DFT results

MgZnCl4 (C2/m)
functional: LDA
remark: doubtful: it includes the strain energy of another functional's geometry
enthalpy of formation: -1.68 eV/atom

CaAg (Cmcm), (001) surface, 11.7 Å film
functional: PBE
computed E<sub>gap</sub>: 0.00 eV

LuTaO<sub>4</sub> (lutetium tantalum oxide) (#7), (010) facet, 5.0 Å slab
functional: HSE06
CBM depth below vacuum: 2.85 eV

SSeW (#44), nanosheet, layer count 1
functional: revTPSS
CBM depth below vacuum: 3.70 eV

Li8Cd4SnPd3 (Pm-3m)
functional: LAK
remark: doubtful: it includes the strain energy of another functional's geometry
ΔE<sub>mix</sub> vs. Fm-3m Li<sub>2</sub>CdPd and Fm-3m Li<sub>2</sub>CdSn: 15.88 meV/atom

cubic Cl<sub>2</sub>Sr(111) slab, 8.0 Å slab
functional: HSE06@PBE
computed E<sub>gap</sub>: 6.58 eV
expt.: bulk Cl2Sr (Fm-3m): band gap 7.5 eV (Cl K and L2)

Pb3GeSn2 (P3m1), (11-20) surface, 9.5 Å film
functional: WC
remark: doubtful: it includes the strain energy of another functional's geometry
surface formation energy: 0.51 J/m2

rock-salt CsCl (Fm-3m), (001) surface, 6.9 Å film
functional: HSE06
computed minimum direct energy gap: 5.797 eV
expt.: bulk CsCl (CsCl type, Pm-3m): band gap 8.3 eV (mostly low-temperature values)

SnS<sub>2</sub> (tin sulfide) (#122), (110) facet, 11.7 Å slab
functional: HSE06@PBE
ionisation energy: 7.27 eV
expt.: SnS2 (P-3m1): ionisation energy 6.54 eV

ordered Ba<sub>0.5</sub>Sr<sub>0.5</sub>TiO<sub>3</sub> (#107)
functional: PW91
remark: doubtful
reciprocal of the direction-averaged inverse hole effective mass: 1.239 m_0

Mo(110) slab, 8.9 Å slab
functional: LDA
electronic density of states near the Fermi level (within about 0.2 eV): 0.907 states/eV per atom

GdSb (gadolinium antimonide), (001)-oriented slab, ca. 9 Å thick, outermost gadolinium exchanged for lutetium
functional: LDA
mean distance to the closest neighbouring atom: 2.978 Å
geometric thickness (center to center of the outermost atoms): 6.225 Å
first-neighbor distance from a substitutional site to the film's host atoms: 2.892 Å

chalcopyrite MgSiP2 (I-42d)
functional: PBE+D3
computed E<sub>gap</sub>: 1.31 eV
expt.: band gap 2.34 eV (chalcopyrite, UV-vis-NIR transmittance)

ordered AlP<sub>0.25</sub>As<sub>0.5</sub>Sb<sub>0.25</sub> (#160)
functional: MACE-MPA-0 (machine-learned potential)
lowest Γ-point phonon frequency excluding acoustic modes (imaginary reported as negative): 52.43 cm-1

BaSr2Sn3O9 (P-3m1)
functional: PBEsol
reciprocal of the direction-averaged inverse hole effective mass: 1.002 m_0

BaN<sub>2</sub> (barium nitride) (#15), (010) facet, 8.7 Å slab
functional: r2SCAN
workfunction: 1.63 eV